Task: estimate the optB88-vdW result for TiGeSi [P4/mmm].
Answer: D(E) averaged from about 0.2 eV below to about 0.2 eV above EF 0.811 states/eV per atom

Task: estimate the HSE03 result for HfWTi2C4 [R3m].
Answer: D(E) averaged from about 0.2 eV below to about 0.2 eV above EF 0.177 states/eV per atom

Task: estimate the r2SCAN result for α-V2O5 [Pmmn] (-3% biaxial strain in the (100) plane).
Answer: a-axis length 3.606 Å, b-axis lattice constant 11.17 Å, lattice parameter c 4.246 Å, density 3.531 g/cm³, average nearest-neighbor distance ⟨dNN⟩ 1.688 Å and min. V–1NN distance 1.573 Å
In the lab, V2O5 (Pmmn) shows a = 3.571, b = 11.544, c = 4.383 Å (diffraction, on the paper's own axes). In the lab, unstrained V2O5 (rhombic, Pmmn) shows a density of 3.357 g/cm³ (291 K).

Q: What does HSE06 give for Sn3As4 [I-43d]?
A: The computed minimum direct band gap is 0.532 eV.

Task: estimate the r2SCAN result for Si6GeCSn4 [C2] (+2.4% biaxial strain in the (001) plane, other dimensions held).
Answer: average nearest-neighbor distance ⟨dNN⟩ 2.340 Å, min. Sn–1NN distance 2.320 Å and longest Sn–neighbour distance in the first coordination sphere 2.655 Å

Task: estimate the HSE06 result for Ir3PtGa4 [P4/mmm].
Answer: computed band gap 0.0 eV

Task: estimate the MACE-MPA-0 (machine-learned potential) result for OsCu5 [Cmmm].
Answer: lowest Γ-point phonon frequency excluding acoustic modes (imaginary reported as negative) 120.2 cm^-1

Task: estimate the LDA (VWN) result for WNb [Fd-3m].
Answer: computed band gap 0.0 eV

Task: estimate the r2SCAN+rVV10 result for BSiPN4 [R3].
Answer: reciprocal of the direction-averaged inverse hole effective mass 1.159 m_e

Q: What does SevenNet-0 (machine-learned potential) give for Mg5InGa [P4/mmm]?
A: The lowest Γ-point phonon frequency excluding acoustic modes (imaginary reported as negative) is 66.27 cm^-1.

Task: estimate the PBEsol result for CoNi3Cu2Sn2 [Fmmm].
Answer: density 9.775 g/cm³, average nearest-neighbor distance ⟨dNN⟩ 2.590 Å, a-axis length 7.079 Å, b-axis lattice constant 7.562 Å, lattice parameter c 7.610 Å and mean nearest-neighbour (NN) distance of nickel for a coordination number of 12 2.623 Å

Q: What does HSE06+D3 give for GeH3Cl [Cmc21] (pressure: 1.5 GPa)?
A: The computed band gap is 6.0 eV.

Q: What does LDA give for NaCP [Cc]?
A: The conduction-band effective mass is 0.46 m_e.

Q: What does HISS give for Ti3ReNi2 [P4/mmm]?
A: The lowest Γ-point phonon frequency excluding acoustic modes (imaginary reported as negative) is 103.7 cm^-1.

Q: What does PBEsol give for CuGePS [R3m] (+2.25% [1-100]/[11-20] shear strain) (remark: without LO-TO splitting)?
A: The highest-frequency Γ mode without LO–TO splitting is 397 cm^-1.

Task: estimate the PBEsol result for Pb5Se4Te [R3m].
Answer: elastic stiffness c44 11.77 GPa

Q: What does rVV10 give for Hf2TiSe3S3 [P1] (remark: doubtful: the gap is so narrow that the bands may be inverted)?
A: The conduction-band effective mass is 0.60 m_e.

Q: What does SOGGA give for NaGaTe2 [I-42d] (remark: doubtful: it relaxed to a cell whose proportions differ from the given one's by over 8%)?
A: The cell volume per atom is 32 A^3/atom.

Task: estimate the r2SCAN result for GeSiO3 [R-3] (remark: doubtful).
Answer: lattice parameter c 20.48 Å

Q: What does r2SCAN give for AgAl4 [R-3m] (ε_[11-20] = +2%, uniaxial)?
A: The cell volume per atom is 16 A^3/atom.

Q: What does LDA give for InAl3P2SbAs [Cm]?
A: The reciprocal of the direction-averaged inverse hole effective mass is 0.399 m_e.

Q: What does LDA give for SrAg2P4 [I4/mmm]?
A: The D(E) averaged from about 0.2 eV below to about 0.2 eV above EF is 0.368 states/eV per atom.

Task: estimate the r2SCAN+SOC result for Cs4Br3I [Cmmm].
Answer: cell volume per atom 51 A^3/atom

Task: estimate the SevenNet-l3i5 (machine-learned potential) result for Ag2InGa [P4/mmm].
Answer: formation energy from the elements 0.0 eV/atom

Q: What does r2SCAN give for Be3CdS3Se [R3m] (same cell size and shape as Be3ZnS3Se)?
A: The average nearest-neighbor distance ⟨dNN⟩ is 2.121 Å and the average distance from the Cd site to its 4 nearest neighbors is 2.482 Å.

Task: estimate the r2SCAN result for Si4C3Ge [Pmm2] ((001)-plane biaxial strain: -1%).
Answer: lowest Γ-point phonon frequency excluding acoustic modes (imaginary reported as negative) 147.9 cm^-1

Q: What does v2-sregTM give for SrIrIn2 [Cmcm]?
A: The D(E) averaged from about 0.4 eV below to about 0.4 eV above EF is 0.521 states/eV per atom.

Q: What does PBEsol give for CuAg3Si2Se6 [P1] (at 0.5 GPa)?
A: The cell volume per atom is 23 A^3/atom.

Q: What does mBEEF give for Cd2Si2PSb3 [C2]?
A: The cell volume per atom is 28 A^3/atom.

Task: estimate the rVV10 result for ScIn3Se6 [R3m].
Answer: cell volume per atom 26 A^3/atom

Task: estimate the PBEsol result for Be2Zn2TeSe3 [Pm] ((100)-plane biaxial strain: +1%).
Answer: lowest Γ-point phonon frequency excluding acoustic modes (imaginary reported as negative) 52.08 cm^-1, mean electronic dielectric constant ε∞ 7.128 and zero-frequency electronic refractive index (directional average) 2.670

Q: What does HSE06 give for CsKBe2Br6 [Cm]?
A: The computed band gap is 5.6 eV.